Relaxed structures from a DFT study of interstitial Mn in C (Fd-3m)

They can include metastable forms and reference structures, such as a clean host or a free molecule. Learned potentials proposed many of the starting structures, and made any amorphous part.

A periodic cell (C128Mn, charge -1), relaxed in r2SCAN with forces of up to 0.32 eV/Å left:
129
Lattice="7.1195 -7.1195 0 7.1195 0 7.1195 0 -7.1195 7.1195" pbc="T T T"
C 4.907 -3.998 1.34
C 3.12 -2.244 1.32
C 1.352 -0.461 1.348
C 6.713 -5.778 1.376
C 7.562 -8.47 2.228
C 5.795 -6.678 2.236
C 4.01 -4.894 2.221
C 2.222 -3.128 2.221
C 6.676 -7.571 3.119
C 4.898 -5.786 3.115
C 8.434 -5.784 3.095
C 3.116 -4.012 3.113
C 6.671 -3.999 3.113
C 1.323 -2.246 3.116
C 4.892 -2.235 3.095
C 3.053 -0.47 3.051
C 7.557 -10.245 4.006
C 5.781 -8.456 4.002
C 9.317 -8.473 3.987
C 4.005 -6.673 4.003
C 7.558 -6.677 4
C 2.224 -4.895 4.01
C 5.781 -4.893 4.003
C 3.999 -3.118 3.998
C 10.122 -5.767 4.848
C 4.755 -0.531 4.751
C 6.676 -9.344 4.894
C 4.894 -7.565 4.892
C 8.445 -7.571 4.889
C 3.118 -5.786 4.896
C 6.672 -5.785 4.891
C 1.345 -3.998 4.904
C 4.893 -4.003 4.89
C 8.434 -3.996 4.88
C 3.099 -2.234 4.889
C 6.665 -2.218 4.893
C 7.63 -11.985 5.831
C 5.78 -10.228 5.778
C 9.343 -10.229 5.777
C 4.003 -8.455 5.781
C 7.56 -8.453 5.78
C 11.11 -8.455 5.757
C 2.238 -6.679 5.795
C 5.781 -6.674 5.78
C 9.328 -6.669 5.775
C 4.004 -4.893 5.781
C 7.557 -4.893 5.779
C 5.779 -3.112 5.779
C 6.693 -11.108 6.689
C 4.896 -9.345 6.674
C 8.462 -9.331 6.672
C 3.122 -7.572 6.674
C 6.672 -7.563 6.671
C 10.259 -7.543 6.659
C 1.379 -5.778 6.711
C 4.893 -5.785 6.67
C 8.448 -5.786 6.671
C 3.116 -3.998 6.669
C 6.671 -4.006 6.669
C 10.209 -3.994 6.663
C 4.897 -2.218 6.663
C 8.461 -2.243 6.67
C 6.76 -0.564 6.758
C 12.263 -5.886 6.865
C 11.122 -10.223 7.548
C 7.618 -13.819 7.617
C 5.834 -11.984 7.627
C 9.356 -12.011 7.57
C 4.005 -10.245 7.556
C 7.568 -10.213 7.567
C 2.229 -8.47 7.561
C 5.779 -8.452 7.56
C 12.921 -8.493 7.587
C 9.352 -8.434 7.555
C 4.001 -6.677 7.558
C 7.561 -6.67 7.56
C 11.185 -6.687 7.58
C 5.779 -4.893 7.557
C 9.346 -4.902 7.558
C 7.566 -3.13 7.566
C 10.235 -9.332 8.444
C 4.892 -7.569 8.446
C 3.099 -5.786 8.434
C 6.673 -5.787 8.447
C 10.258 -5.786 8.444
C 4.882 -3.996 8.433
C 8.455 -11.115 8.452
C 6.674 -9.331 8.458
C 8.457 -7.553 8.454
C 12.028 -7.587 8.472
C 8.456 -4.022 8.454
C 6.673 -2.245 8.46
C 9.322 -13.803 9.323
C 11.078 -12.011 9.293
C 5.778 -10.23 9.34
C 9.333 -10.219 9.332
C 12.901 -10.224 9.327
C 3.989 -8.473 9.316
C 11.126 -8.45 9.343
C 5.776 -6.666 9.332
C 9.347 -6.666 9.344
C 7.559 -4.903 9.347
C 7.57 -12.01 9.354
C 7.557 -8.435 9.351
C 4.853 -5.761 10.126
C 10.21 -11.117 10.209
C 8.447 -9.332 10.233
C 12.006 -9.33 10.217
C 10.235 -7.56 10.232
C 6.669 -3.994 10.211
C 6.663 -7.544 10.256
C 8.449 -5.787 10.253
C 12.776 -11.868 10.926
C 11 -13.9 11.014
C 9.291 -12.013 11.078
C 7.547 -10.223 11.121
C 11.089 -10.189 11.091
C 5.758 -8.455 11.107
C 9.344 -8.451 11.126
C 7.585 -6.689 11.182
C 11.981 -11.004 11.975
C 10.218 -9.33 12.005
C 8.476 -7.587 12.025
Mn 12.16 -12.952 12.156
C 6.873 -5.89 12.255
C 10.912 -11.868 12.774
C 9.324 -10.223 12.901
C 7.587 -8.493 12.919
C 13.237 -13.761 13.232

A periodic cell (C128Mn, charge -2, net moment 1 μB), relaxed in r2SCAN with forces of up to 0.53 eV/Å left:
129
Lattice="7.1195 -7.1195 0 7.1195 0 7.1195 0 -7.1195 7.1195" pbc="T T T"
C 4.906 -4.002 1.335
C 3.122 -2.244 1.32
C 6.713 -5.778 1.374
C 1.356 -0.458 1.353
C 7.564 -8.469 2.229
C 5.795 -6.677 2.234
C 4.01 -4.896 2.219
C 2.221 -3.127 2.221
C 6.677 -7.569 3.118
C 4.899 -5.786 3.114
C 8.44 -5.784 3.098
C 3.115 -4.013 3.111
C 6.673 -3.999 3.113
C 1.324 -2.245 3.118
C 4.893 -2.24 3.092
C 3.056 -0.467 3.057
C 7.557 -10.244 4.004
C 5.781 -8.453 4
C 9.317 -8.475 3.99
C 4.004 -6.672 4.003
C 7.56 -6.676 4.001
C 2.223 -4.896 4.008
C 5.782 -4.893 4.003
C 3.997 -3.12 3.997
C 4.752 -0.556 4.75
C 6.672 -9.346 4.892
C 4.894 -7.564 4.892
C 8.448 -7.569 4.891
C 3.117 -5.786 4.897
C 6.673 -5.785 4.892
C 10.137 -5.766 4.86
C 1.341 -4.002 4.903
C 4.893 -4.004 4.891
C 8.438 -3.996 4.884
C 3.096 -2.241 4.892
C 6.665 -2.22 4.893
C 7.624 -11.994 5.825
C 5.769 -10.233 5.769
C 9.339 -10.234 5.776
C 4.001 -8.452 5.781
C 7.559 -8.453 5.778
C 11.108 -8.463 5.757
C 2.237 -6.678 5.795
C 5.781 -6.674 5.781
C 9.335 -6.665 5.776
C 4.004 -4.893 5.782
C 7.558 -4.893 5.78
C 5.781 -3.113 5.779
C 6.685 -11.115 6.68
C 4.894 -9.345 6.672
C 8.458 -9.333 6.67
C 3.122 -7.57 6.676
C 6.673 -7.563 6.671
C 10.258 -7.545 6.658
C 1.378 -5.778 6.711
C 4.894 -5.784 6.672
C 8.451 -5.785 6.673
C 3.116 -4 6.671
C 6.672 -4.007 6.671
C 10.212 -3.99 6.657
C 4.896 -2.221 6.664
C 8.459 -2.239 6.671
C 6.767 -0.563 6.765
C 12.256 -5.894 6.855
C 7.621 -13.824 7.62
C 5.827 -11.993 7.619
C 9.356 -12.012 7.572
C 4.003 -10.245 7.556
C 7.563 -10.218 7.562
C 11.123 -10.225 7.551
C 2.23 -8.468 7.564
C 5.778 -8.452 7.56
C 12.921 -8.491 7.585
C 9.35 -8.435 7.554
C 4.002 -6.675 7.562
C 7.561 -6.669 7.561
C 11.181 -6.684 7.574
C 5.781 -4.893 7.559
C 9.349 -4.898 7.557
C 7.566 -3.127 7.566
C 10.234 -9.332 8.444
C 4.893 -7.567 8.45
C 3.103 -5.784 8.439
C 10.256 -5.787 8.441
C 4.886 -3.997 8.437
C 8.454 -11.115 8.451
C 6.673 -9.334 8.456
C 8.456 -7.553 8.453
C 12.026 -7.583 8.468
C 6.675 -5.785 8.451
C 8.457 -4.023 8.454
C 6.672 -2.241 8.458
C 9.326 -13.803 9.327
C 11.087 -12.011 9.304
C 5.777 -10.235 9.337
C 9.333 -10.22 9.333
C 12.906 -10.218 9.325
C 3.99 -8.474 9.317
C 7.555 -8.436 9.349
C 11.128 -8.447 9.338
C 5.777 -6.662 9.34
C 9.347 -6.665 9.343
C 7.56 -4.898 9.35
C 7.572 -12.012 9.355
C 4.873 -5.752 10.143
C 10.214 -11.111 10.213
C 8.446 -9.332 10.232
C 12.004 -9.323 10.213
C 10.234 -7.56 10.231
C 6.664 -3.988 10.215
C 6.662 -7.546 10.256
C 8.449 -5.788 10.251
C 12.759 -11.825 10.931
C 10.995 -13.912 11.03
C 9.302 -12.012 11.086
C 7.55 -10.225 11.122
C 11.086 -10.17 11.088
C 5.755 -8.463 11.105
C 9.341 -8.448 11.127
C 7.585 -6.689 11.178
C 11.957 -11 11.956
C 10.215 -9.323 12.003
C 8.474 -7.585 12.023
Mn 12.17 -12.995 12.155
C 6.87 -5.903 12.247
C 10.916 -11.829 12.757
C 9.323 -10.218 12.905
C 7.585 -8.493 12.92
C 13.241 -13.773 13.233

A periodic cell (C128Mn, net moment 1 μB), relaxed in r2SCAN with forces of up to 0.31 eV/Å left:
129
Lattice="7.1195 -7.1195 0 7.1195 0 7.1195 0 -7.1195 7.1195" pbc="T T T"
C 3.102 -2.237 1.322
C 1.316 -0.445 1.327
C 6.687 -5.773 1.359
C 4.897 -3.988 1.354
C 7.548 -8.457 2.222
C 5.786 -6.671 2.233
C 4.004 -4.892 2.232
C 2.211 -3.12 2.226
C 2.997 -0.526 3.034
C 6.675 -7.56 3.119
C 4.897 -5.782 3.12
C 8.462 -5.786 3.124
C 3.11 -4.01 3.115
C 6.683 -4.006 3.119
C 4.903 -2.267 3.078
C 1.316 -2.233 3.115
C 7.574 -10.218 4.008
C 9.305 -8.479 3.989
C 5.786 -8.445 4.008
C 4.005 -6.671 4.007
C 7.566 -6.67 4.009
C 2.225 -4.893 4.009
C 5.787 -4.894 4.007
C 4.002 -3.128 3.994
C 4.795 -0.64 4.659
C 6.688 -9.32 4.905
C 4.897 -7.559 4.897
C 8.462 -7.555 4.892
C 3.116 -5.783 4.896
C 6.678 -5.782 4.898
C 1.351 -3.988 4.904
C 4.896 -4.007 4.892
C 8.446 -3.988 4.898
C 3.094 -2.245 4.882
C 6.685 -2.234 4.884
C 10.139 -5.646 5.032
C 11.11 -8.477 5.731
C 7.613 -11.975 5.823
C 5.794 -10.18 5.827
C 9.348 -10.233 5.783
C 4.004 -8.447 5.787
C 7.577 -8.437 5.787
C 2.224 -6.67 5.786
C 5.787 -6.672 5.785
C 9.341 -6.655 5.798
C 4.006 -4.895 5.784
C 7.562 -4.89 5.789
C 5.786 -3.116 5.778
C 6.687 -11.098 6.701
C 4.898 -9.325 6.691
C 8.468 -9.335 6.675
C 3.111 -7.564 6.668
C 6.683 -7.559 6.674
C 10.256 -7.553 6.654
C 1.351 -5.776 6.691
C 4.895 -5.787 6.672
C 8.447 -5.78 6.69
C 3.12 -4.005 6.675
C 6.67 -4.005 6.675
C 10.21 -3.941 6.737
C 4.896 -2.222 6.655
C 8.439 -2.212 6.672
C 6.688 -0.448 6.697
C 12.047 -5.752 6.805
C 7.574 -13.79 7.582
C 5.794 -11.971 7.619
C 9.348 -12.015 7.566
C 3.997 -10.212 7.586
C 7.581 -10.221 7.577
C 11.129 -10.237 7.561
C 2.212 -8.452 7.559
C 5.79 -8.46 7.553
C 12.895 -8.454 7.564
C 9.363 -8.447 7.558
C 4.001 -6.685 7.551
C 7.571 -6.669 7.564
C 11.131 -6.673 7.588
C 5.785 -4.901 7.563
C 9.329 -4.882 7.588
C 7.553 -3.114 7.565
C 4.904 -7.6 8.412
C 3.094 -5.796 8.434
C 6.685 -5.794 8.445
C 8.468 -11.123 8.463
C 6.686 -9.342 8.456
C 10.247 -9.345 8.453
C 8.469 -7.562 8.45
C 12.015 -7.566 8.465
C 10.232 -5.78 8.465
C 4.895 -4.024 8.458
C 8.439 -4.007 8.466
C 6.661 -2.228 8.452
C 9.305 -13.809 9.32
C 11.109 -12.067 9.323
C 5.79 -10.245 9.338
C 12.894 -10.235 9.345
C 3.985 -8.504 9.293
C 7.585 -8.458 9.341
C 11.127 -8.451 9.348
C 5.817 -6.721 9.28
C 9.345 -6.671 9.348
C 7.556 -4.899 9.35
C 7.577 -12.012 9.361
C 9.362 -10.24 9.35
C 4.794 -6.021 10.04
C 10.255 -11.143 10.245
C 8.469 -9.348 10.236
C 12.015 -9.334 10.233
C 6.692 -7.578 10.22
C 10.237 -7.561 10.237
C 8.456 -5.784 10.236
C 6.688 -3.983 10.231
C 4.046 -7.004 10.795
C 9.341 -12 11.143
C 7.57 -10.234 11.128
C 11.129 -10.21 11.125
C 5.817 -8.519 11.077
C 9.346 -8.45 11.127
C 7.573 -6.669 11.131
C 13.04 -11.815 11.238
Mn 11.97 -13.03 11.888
C 12.043 -10.994 12.049
C 10.231 -9.332 12.018
C 8.457 -7.563 12.015
C 6.79 -5.739 12.06
C 9.328 -10.209 12.916
C 7.556 -8.449 12.9
C 11.017 -11.905 13.009
C 13.038 -13.681 13.104

A periodic cell (C128Mn, charge +2, net moment 1 μB), relaxed in r2SCAN with forces of up to 0.32 eV/Å left:
129
Lattice="7.1195 -7.1195 0 7.1195 0 7.1195 0 -7.1195 7.1195" pbc="T T T"
C 3.107 -2.224 1.333
C 1.328 -0.444 1.332
C 6.691 -5.78 1.363
C 4.895 -3.991 1.353
C 7.555 -8.454 2.225
C 5.787 -6.676 2.237
C 4.005 -4.895 2.231
C 2.221 -3.115 2.23
C 3.036 -0.486 3.044
C 6.676 -7.563 3.12
C 4.898 -5.783 3.12
C 8.449 -5.786 3.115
C 3.115 -4.008 3.114
C 6.679 -4.006 3.117
C 4.902 -2.258 3.088
C 1.324 -2.226 3.114
C 7.569 -10.224 4.009
C 9.32 -8.466 3.999
C 5.782 -8.45 4.005
C 4.007 -6.673 4.005
C 7.563 -6.672 4.008
C 2.23 -4.894 4.007
C 5.786 -4.894 4.006
C 4.002 -3.126 3.998
C 4.797 -0.644 4.705
C 6.676 -9.334 4.894
C 4.896 -7.56 4.895
C 8.453 -7.555 4.895
C 3.12 -5.784 4.895
C 6.674 -5.782 4.896
C 1.351 -3.992 4.895
C 4.896 -4.007 4.892
C 8.434 -3.987 4.898
C 3.094 -2.245 4.885
C 6.688 -2.238 4.892
C 10.08 -5.637 5.028
C 7.61 -11.98 5.807
C 5.783 -10.215 5.794
C 9.344 -10.234 5.781
C 11.103 -8.482 5.754
C 4.004 -8.448 5.783
C 7.567 -8.448 5.784
C 2.231 -6.672 5.785
C 5.786 -6.672 5.783
C 9.322 -6.654 5.811
C 4.006 -4.894 5.782
C 7.555 -4.89 5.79
C 5.785 -3.118 5.779
C 6.681 -11.112 6.682
C 4.893 -9.332 6.681
C 8.461 -9.339 6.671
C 3.116 -7.563 6.671
C 6.678 -7.562 6.67
C 10.243 -7.556 6.666
C 1.355 -5.78 6.685
C 4.896 -5.785 6.669
C 8.435 -5.778 6.696
C 3.118 -4.004 6.67
C 6.67 -4.001 6.675
C 4.895 -2.226 6.661
C 8.447 -2.214 6.678
C 6.709 -0.485 6.701
C 12.098 -5.821 6.844
C 10.189 -3.929 6.753
C 7.584 -13.786 7.586
C 5.804 -11.976 7.617
C 9.351 -12.01 7.565
C 4.004 -10.211 7.588
C 7.573 -10.226 7.566
C 11.125 -10.234 7.557
C 5.791 -8.459 7.553
C 9.352 -8.452 7.561
C 12.898 -8.466 7.572
C 2.221 -8.449 7.563
C 4.006 -6.678 7.554
C 7.566 -6.674 7.563
C 11.129 -6.687 7.598
C 5.786 -4.897 7.557
C 9.329 -4.889 7.589
C 7.559 -3.114 7.566
C 10.242 -9.345 8.45
C 4.904 -7.582 8.425
C 8.464 -7.562 8.45
C 3.107 -5.791 8.44
C 6.691 -5.788 8.437
C 4.896 -4.008 8.444
C 8.461 -11.123 8.456
C 6.683 -9.345 8.451
C 12.018 -7.576 8.473
C 10.234 -5.784 8.467
C 8.45 -3.999 8.464
C 6.67 -2.227 8.454
C 9.319 -13.794 9.323
C 11.115 -12.029 9.321
C 5.792 -10.241 9.339
C 9.351 -10.236 9.341
C 12.896 -10.228 9.335
C 4.007 -8.486 9.304
C 7.581 -8.46 9.337
C 11.124 -8.456 9.347
C 5.828 -6.707 9.288
C 9.348 -6.676 9.347
C 7.574 -4.9 9.336
C 7.572 -12.01 9.355
C 4.901 -5.861 10.092
C 10.239 -11.131 10.233
C 8.463 -9.348 10.232
C 12.014 -9.335 10.228
C 6.696 -7.578 10.225
C 10.238 -7.563 10.236
C 8.466 -5.785 10.233
C 6.698 -3.977 10.205
C 4.063 -6.957 10.874
C 9.318 -12 11.118
C 13.016 -11.978 11.061
C 7.565 -10.234 11.124
C 11.109 -10.206 11.109
C 5.826 -8.512 11.093
C 9.344 -8.45 11.122
C 7.59 -6.684 11.128
Mn 11.925 -13.014 12.031
C 11.97 -11.018 12.032
C 10.223 -9.325 12.016
C 8.466 -7.569 12.016
C 6.798 -5.753 12.036
C 10.943 -11.846 12.95
C 9.319 -10.204 12.908
C 7.573 -8.461 12.901
C 13.066 -13.727 13.126

A periodic cell (C128Mn, net moment 1 μB), relaxed in HSE06 with forces of up to 0.11 eV/Å left:
129
Lattice="7.1195 -7.1195 0 7.1195 0 7.1195 0 -7.1195 7.1195" pbc="T T T"
C 3.102 -2.235 1.324
C 1.315 -0.445 1.327
C 6.685 -5.773 1.358
C 4.897 -3.988 1.356
C 7.546 -8.457 2.222
C 5.786 -6.67 2.234
C 4.003 -4.892 2.233
C 2.211 -3.12 2.227
C 2.994 -0.528 3.032
C 6.674 -7.56 3.119
C 4.897 -5.782 3.12
C 8.46 -5.786 3.124
C 3.11 -4.009 3.116
C 6.683 -4.006 3.119
C 4.903 -2.266 3.08
C 1.314 -2.233 3.115
C 7.571 -10.218 4.01
C 9.304 -8.48 3.992
C 5.786 -8.445 4.009
C 4.005 -6.671 4.008
C 7.565 -6.67 4.009
C 2.225 -4.893 4.009
C 5.787 -4.894 4.007
C 4.001 -3.128 3.995
C 4.797 -0.64 4.658
C 6.686 -9.321 4.906
C 4.896 -7.559 4.897
C 8.46 -7.555 4.893
C 3.117 -5.783 4.896
C 6.677 -5.782 4.898
C 1.35 -3.989 4.904
C 4.896 -4.008 4.892
C 8.448 -3.99 4.898
C 3.094 -2.246 4.883
C 6.686 -2.236 4.885
C 10.147 -5.649 5.029
C 11.109 -8.478 5.731
C 7.608 -11.976 5.822
C 5.793 -10.18 5.828
C 9.347 -10.234 5.783
C 4.003 -8.446 5.787
C 7.576 -8.438 5.788
C 2.224 -6.67 5.786
C 5.787 -6.672 5.785
C 9.341 -6.655 5.799
C 4.006 -4.895 5.784
C 7.562 -4.89 5.789
C 5.786 -3.117 5.778
C 6.687 -11.097 6.702
C 4.897 -9.324 6.691
C 8.469 -9.335 6.675
C 3.11 -7.563 6.669
C 6.683 -7.559 6.674
C 10.257 -7.553 6.654
C 1.349 -5.775 6.689
C 4.895 -5.787 6.672
C 8.448 -5.78 6.689
C 3.12 -4.005 6.674
C 6.67 -4.005 6.674
C 10.209 -3.939 6.74
C 4.895 -2.223 6.654
C 8.44 -2.213 6.673
C 6.689 -0.45 6.698
C 12.044 -5.746 6.802
C 7.571 -13.789 7.58
C 5.793 -11.97 7.619
C 9.347 -12.015 7.564
C 3.997 -10.21 7.588
C 7.581 -10.22 7.578
C 11.129 -10.238 7.561
C 2.212 -8.452 7.559
C 5.79 -8.46 7.553
C 12.893 -8.454 7.564
C 9.364 -8.448 7.558
C 4.001 -6.684 7.551
C 7.572 -6.67 7.563
C 11.131 -6.672 7.588
C 5.786 -4.901 7.562
C 9.329 -4.883 7.589
C 7.553 -3.113 7.565
C 4.904 -7.599 8.413
C 8.47 -7.562 8.45
C 3.094 -5.796 8.433
C 6.686 -5.794 8.443
C 8.469 -11.123 8.464
C 6.686 -9.342 8.456
C 10.248 -9.345 8.454
C 12.015 -7.564 8.465
C 10.232 -5.78 8.466
C 4.895 -4.025 8.456
C 8.44 -4.006 8.466
C 6.66 -2.228 8.451
C 9.304 -13.807 9.318
C 11.109 -12.068 9.321
C 5.79 -10.245 9.339
C 12.893 -10.235 9.344
C 3.985 -8.502 9.296
C 7.586 -8.459 9.34
C 11.128 -8.451 9.347
C 5.819 -6.723 9.278
C 9.346 -6.671 9.348
C 7.557 -4.9 9.349
C 7.576 -12.011 9.36
C 9.364 -10.241 9.35
C 4.796 -6.022 10.038
C 10.256 -11.144 10.246
C 8.47 -9.349 10.237
C 12.015 -9.334 10.234
C 6.692 -7.579 10.22
C 10.238 -7.561 10.237
C 8.457 -5.783 10.237
C 6.69 -3.98 10.229
C 4.048 -7.005 10.794
C 9.341 -12 11.143
C 7.572 -10.235 11.128
C 11.13 -10.21 11.126
C 5.818 -8.52 11.076
C 9.346 -8.45 11.127
C 7.574 -6.669 11.129
C 13.034 -11.817 11.237
Mn 11.977 -13.03 11.886
C 10.231 -9.332 12.019
C 8.457 -7.562 12.015
C 12.043 -10.997 12.054
C 6.786 -5.737 12.061
C 9.329 -10.21 12.916
C 7.557 -8.449 12.899
C 11.022 -11.905 13.011
C 13.033 -13.681 13.1

A periodic cell (C128Mn, charge -2, net moment 1 μB), relaxed in HSE06 with forces of up to 0.18 eV/Å left:
129
Lattice="7.1195 -7.1195 0 7.1195 0 7.1195 0 -7.1195 7.1195" pbc="T T T"
C 4.905 -4.003 1.335
C 3.12 -2.245 1.319
C 6.715 -5.777 1.374
C 1.358 -0.459 1.355
C 7.564 -8.469 2.229
C 5.795 -6.677 2.233
C 4.01 -4.895 2.219
C 2.221 -3.128 2.22
C 6.676 -7.569 3.117
C 4.899 -5.785 3.113
C 8.438 -5.783 3.097
C 3.115 -4.013 3.111
C 6.672 -4 3.112
C 1.323 -2.245 3.117
C 4.892 -2.241 3.092
C 3.056 -0.469 3.055
C 7.555 -10.245 4.005
C 5.78 -8.451 4
C 9.317 -8.474 3.99
C 4.004 -6.67 4.002
C 7.559 -6.676 4
C 2.224 -4.895 4.007
C 5.781 -4.893 4.003
C 3.997 -3.121 3.996
C 4.75 -0.547 4.75
C 6.67 -9.346 4.891
C 4.893 -7.563 4.891
C 8.447 -7.568 4.889
C 3.117 -5.785 4.896
C 6.672 -5.784 4.891
C 10.137 -5.762 4.85
C 1.342 -4.003 4.903
C 4.893 -4.004 4.89
C 8.436 -3.997 4.884
C 3.097 -2.24 4.891
C 6.663 -2.221 4.893
C 7.627 -11.992 5.83
C 5.767 -10.231 5.767
C 9.34 -10.234 5.776
C 4 -8.45 5.781
C 7.558 -8.452 5.777
C 11.106 -8.464 5.756
C 2.237 -6.678 5.795
C 5.78 -6.673 5.78
C 9.333 -6.663 5.775
C 4.004 -4.893 5.781
C 7.557 -4.893 5.78
C 5.78 -3.114 5.78
C 6.686 -11.114 6.68
C 4.893 -9.345 6.67
C 8.459 -9.332 6.668
C 3.121 -7.568 6.676
C 6.672 -7.562 6.67
C 10.259 -7.544 6.656
C 1.38 -5.778 6.713
C 4.894 -5.784 6.671
C 8.45 -5.785 6.672
C 3.116 -4 6.67
C 6.672 -4.007 6.671
C 10.21 -3.99 6.652
C 4.895 -2.222 6.663
C 8.46 -2.242 6.671
C 6.777 -0.574 6.775
C 12.277 -5.904 6.861
C 7.624 -13.825 7.623
C 5.834 -11.991 7.621
C 9.357 -12.012 7.573
C 4.004 -10.246 7.552
C 7.564 -10.215 7.561
C 11.123 -10.225 7.55
C 2.23 -8.469 7.563
C 5.779 -8.451 7.559
C 12.921 -8.495 7.588
C 9.35 -8.434 7.554
C 4.002 -6.675 7.561
C 7.56 -6.669 7.561
C 11.187 -6.687 7.575
C 5.78 -4.893 7.559
C 9.349 -4.899 7.554
C 7.566 -3.128 7.567
C 8.453 -11.115 8.45
C 10.234 -9.331 8.442
C 4.892 -7.566 8.45
C 3.104 -5.782 8.44
C 10.259 -5.786 8.439
C 4.885 -3.997 8.437
C 6.672 -9.333 8.455
C 8.455 -7.552 8.453
C 12.026 -7.584 8.469
C 6.674 -5.784 8.452
C 8.457 -4.023 8.453
C 6.672 -2.245 8.46
C 9.327 -13.802 9.328
C 11.083 -12.009 9.304
C 5.777 -10.235 9.336
C 9.329 -10.217 9.33
C 12.904 -10.221 9.327
C 3.991 -8.473 9.317
C 7.554 -8.435 9.348
C 11.128 -8.446 9.338
C 5.776 -6.66 9.34
C 9.348 -6.666 9.342
C 7.572 -12.012 9.355
C 7.558 -4.9 9.351
C 10.209 -11.108 10.209
C 8.444 -9.331 10.232
C 12.003 -9.32 10.213
C 10.235 -7.559 10.23
C 4.864 -5.747 10.15
C 6.662 -3.989 10.215
C 6.66 -7.545 10.258
C 8.449 -5.788 10.252
C 12.746 -11.83 10.939
C 10.995 -13.901 11.037
C 9.297 -12.011 11.082
C 7.549 -10.225 11.121
C 11.082 -10.163 11.085
C 5.753 -8.464 11.103
C 9.341 -8.448 11.126
C 7.589 -6.693 11.182
C 11.945 -10.999 11.945
C 10.215 -9.32 12.003
C 8.475 -7.587 12.023
Mn 12.184 -13.005 12.172
C 6.879 -5.913 12.262
C 10.914 -11.832 12.738
C 9.323 -10.219 12.904
C 7.588 -8.497 12.92
C 13.261 -13.775 13.248

A periodic cell (C128Mn, charge +3), relaxed in HSE06 with forces of up to 0.21 eV/Å left:
129
Lattice="7.1195 -7.1195 0 7.1195 0 7.1195 0 -7.1195 7.1195" pbc="T T T"
C 3.097 -2.247 1.313
C 1.315 -0.464 1.313
C 6.694 -5.777 1.361
C 4.904 -3.987 1.362
C 7.547 -8.464 2.214
C 5.785 -6.673 2.231
C 4.007 -4.895 2.232
C 2.216 -3.132 2.215
C 2.999 -0.56 3
C 6.669 -7.568 3.111
C 4.898 -5.784 3.119
C 8.431 -5.799 3.092
C 3.114 -4.012 3.111
C 6.677 -4.004 3.122
C 1.315 -2.247 3.095
C 4.882 -2.249 3.093
C 7.581 -10.218 4.018
C 9.304 -8.496 3.987
C 5.786 -8.448 4.006
C 4.006 -6.673 4.005
C 7.553 -6.681 3.998
C 2.233 -4.894 4.006
C 5.784 -4.895 4.006
C 3.999 -3.127 3.999
C 10.089 -5.935 4.745
C 4.744 -0.592 4.74
C 6.694 -9.318 4.901
C 4.897 -7.56 4.894
C 8.431 -7.587 4.88
C 3.121 -5.784 4.895
C 6.671 -5.787 4.892
C 1.363 -3.987 4.902
C 4.895 -4.009 4.893
C 8.45 -4.014 4.893
C 3.094 -2.25 4.88
C 6.668 -2.23 4.894
C 7.637 -11.964 5.835
C 5.837 -10.162 5.835
C 9.352 -10.23 5.791
C 11.1 -8.473 5.772
C 4.007 -8.447 5.784
C 7.569 -8.446 5.791
C 2.233 -6.673 5.785
C 5.784 -6.673 5.784
C 9.328 -6.698 5.773
C 4.006 -4.895 5.784
C 7.56 -4.899 5.78
C 5.781 -3.119 5.78
C 6.712 -11.089 6.709
C 4.903 -9.318 6.692
C 8.468 -9.332 6.68
C 3.114 -7.568 6.666
C 6.677 -7.558 6.675
C 10.241 -7.56 6.665
C 1.363 -5.777 6.692
C 4.894 -5.786 6.67
C 8.449 -5.786 6.665
C 3.123 -4.003 6.676
C 6.671 -4.009 6.669
C 10.203 -3.986 6.693
C 4.894 -2.23 6.665
C 8.448 -2.233 6.663
C 6.698 -0.472 6.695
C 12.061 -5.735 6.826
C 2.217 -8.464 7.546
C 7.581 -13.78 7.58
C 5.837 -11.964 7.637
C 9.352 -12.007 7.568
C 4.02 -10.219 7.58
C 7.588 -10.211 7.588
C 11.123 -10.235 7.564
C 12.892 -8.46 7.567
C 5.793 -8.446 7.569
C 9.351 -8.447 7.569
C 3.999 -6.68 7.551
C 7.565 -6.675 7.564
C 11.126 -6.673 7.59
C 5.781 -4.899 7.56
C 9.338 -4.907 7.567
C 7.558 -3.123 7.556
C 4.882 -7.587 8.43
C 3.094 -5.798 8.429
C 6.668 -5.785 8.448
C 4.895 -4.014 8.448
C 8.448 -4.015 8.446
C 6.666 -2.233 8.446
C 8.468 -11.118 8.466
C 6.682 -9.333 8.466
C 10.242 -9.341 8.457
C 8.459 -7.557 8.457
C 12.016 -7.567 8.463
C 10.234 -5.783 8.463
C 9.304 -13.811 9.302
C 11.1 -12.027 9.325
C 12.892 -10.231 9.338
C 3.989 -8.495 9.303
C 11.124 -8.451 9.347
C 5.776 -6.697 9.326
C 9.348 -6.674 9.347
C 7.569 -4.907 9.339
C 7.57 -12.007 9.353
C 5.792 -10.229 9.353
C 9.352 -10.23 9.352
C 7.569 -8.447 9.351
C 4.744 -5.939 10.086
C 10.241 -11.134 10.239
C 8.459 -9.341 10.241
C 12.016 -9.335 10.232
C 6.668 -7.559 10.239
C 10.239 -7.562 10.237
C 8.466 -5.784 10.232
C 6.698 -3.984 10.206
C 10.972 -13.958 10.961
C 9.328 -12.026 11.1
C 7.565 -10.235 11.124
C 11.127 -10.209 11.126
C 5.776 -8.472 11.101
C 9.348 -8.452 11.125
C 7.592 -6.672 11.126
C 13.091 -11.832 11.225
Mn 11.991 -12.931 11.987
C 10.234 -9.335 12.015
C 8.466 -7.566 12.015
C 12.062 -10.974 12.063
C 6.827 -5.739 12.059
C 9.338 -10.231 12.891
C 7.568 -8.46 12.892
C 13.09 -13.692 13.087
C 11.224 -11.83 13.088
